Simulation summary

InSbGeTe4 (R3m, #160), biaxial ε∥ = -2%, (0001) plane
functional: rVV10
remark: without LO-TO splitting
ω_max(Γ): 163 cm-1

ordered Cd0.8Hg0.2Se (R3m, #160), P = 8 GPa
functional: MACE-MPA-0+D3(BJ) (machine-learned potential)
remark: without LO-TO splitting
ω_max(Γ): 228 cm-1

Hg2CdSeTe2 (Imm2), at 3 GPa
functional: rev-vdW-DF2
remark: without LO-TO splitting
ω_max(Γ): 187 cm-1

Cd2Zn3S2Te3 (R3m), at 1 GPa
functional: Stillinger-Weber (force field)
remark: without LO-TO splitting
ω_max(Γ): 422 cm-1

ZnZr3 (P-6m2, #187)
functional: PBEsol
remark: without LO-TO splitting
ω_max(Γ): 196 cm-1

strontium metavanadate (C2/m, #12), biaxial ε∥ = +1.6%, (010) plane
functional: r2SCAN
remark: without LO-TO splitting
ω_max(Γ): 942 cm-1

Ag2SbAlS4 (I-4, #82)
functional: r2SCAN
remark: without LO-TO splitting
ω_max(Γ): 404 cm-1

rock-salt burnt lime, +2% (110) biaxial strain, out-of-plane dimension fixed
functional: PBEsol
remark: without LO-TO splitting
ω_max(Γ): 255 cm-1
measured: unstrained CaO (Fm-3m): highest zone-centre phonon 295 cm⁻¹ (infrared dielectric response)

PTeSe (C2/m, #12)
functional: PET-OMAD-S (machine-learned potential)
remark: without LO-TO splitting
ω_max(Γ): 338 cm-1

KMg4Sb3 (R-3m, #166), biaxial ε∥ = +2%, (0001) plane
functional: HSE06
remark: without LO-TO splitting
ω_max(Γ): 307 cm-1

L12 Mn3Ge (Pm-3m, #221)
functional: r2SCAN
remark: without LO-TO splitting
ω_max(Γ): 263 cm-1

Ti2MoSn (Ama2, #40)
functional: MACE-MPA-0 (machine-learned potential)
remark: without LO-TO splitting
ω_max(Γ): 294 cm-1

ordered CuIn0.5Ga0.5S2 (I-4, #82), uniaxial ε_[110] = +1.5%, ε⊥ = 0
functional: HSE06
remark: without LO-TO splitting
ω_max(Γ): 339 cm-1

TiAg2In (F-43m, #216)
functional: PET-OMAD-S (machine-learned potential)
remark: without LO-TO splitting
ω_max(Γ): 206 cm-1

InSbSSe2 (P3m1, #156)
functional: r²SCAN+D3(BJ)
remark: without LO-TO splitting
ω_max(Γ): 232 cm-1

black phosphorus (P), +3% shear deformation between [100] and [001]
functional: LDA
remark: without LO-TO splitting
ω_max(Γ): 467 cm-1
measured: unstrained P (orthorhombic A17 black phosphorus, Cmce): highest zone-centre phonon 467 cm⁻¹ (Raman)

β-HfMo2O8 (C2/c)
functional: HSE06
remark: doubtful: the cell may not be fully relaxed; without LO-TO splitting
ω_max(Γ): 1073 cm-1

InGa4AsBi4 (R3m, #160)
functional: PET-OMat-S (machine-learned potential)
remark: without LO-TO splitting
ω_max(Γ): 215 cm-1

BaAs2O4 (R-3m, #166)
functional: r²SCAN+D3(BJ)
remark: without LO-TO splitting
ω_max(Γ): 843 cm-1

Hf2Mn (I4/mmm, #139), cell parameters taken from Ta2Mn
functional: PET-OMat-S (machine-learned potential)
remark: without LO-TO splitting
ω_max(Γ): 224 cm-1

LaAgSb2 (P4/nmm)
functional: r2SCAN
remark: without LO-TO splitting
ω_max(Γ): 149 cm-1
measured: highest zone-centre phonon 151 cm⁻¹ (single crystal, 295 K, Raman)

TaMo2W3 (P4/mmm)
functional: MACE-MPA-0 (machine-learned potential)
remark: without LO-TO splitting
ω_max(Γ): 240 cm-1

CuAg3 (P-6m2)
functional: EAM (force field)
remark: without LO-TO splitting
ω_max(Γ): 199 cm-1

ordered Ge0.3Si0.7 (R3m, #160), +1.5% (0001) biaxial strain, out-of-plane dimension fixed
functional: HSE06
remark: without LO-TO splitting
ω_max(Γ): 500 cm-1
measured: Ge0.3Si0.7 (alloy, Fd-3m): highest zone-centre phonon 499 cm⁻¹ (film, Raman)

ordered Ba0.5Sr0.5ScSe3 (Cm, #8)
functional: r2SCAN
remark: without LO-TO splitting
ω_max(Γ): 270 cm-1

Ba5Sb2OTe (P4/mmm), on the lattice of Ba5Sb2OSe
functional: MACE-MPA-0 (machine-learned potential)
remark: without LO-TO splitting
ω_max(Γ): 195 cm-1

SrIn2Se4 (I422)
functional: PBEsol
remark: without LO-TO splitting
ω_max(Γ): 239 cm-1

ordered Mg0.5Cd0.5PtIn (P-4m2, #115)
functional: r2SCAN
remark: without LO-TO splitting
ω_max(Γ): 243 cm-1

BaSiN2 (I-42d, #122)
functional: SOGGA
remark: without LO-TO splitting
ω_max(Γ): 972 cm-1

SnZn4Te5 (Imm2)
functional: MACE-MPA-0 (machine-learned potential)
remark: without LO-TO splitting
ω_max(Γ): 177 cm-1

dicobalt boride (I4/mcm, #140), biaxial ε∥ = +0.8%, (001) plane
functional: PBEsol
remark: without LO-TO splitting
ω_max(Γ): 513 cm-1

indium orthoniobate (Pnc2, #30), biaxial ε∥ = -2.4%, (001) plane
functional: r2SCAN
remark: without LO-TO splitting
ω_max(Γ): 856 cm-1
measured: unstrained InNbO4 (P2/c): highest zone-centre phonon 817 cm⁻¹ (powder, Raman spectroscopy)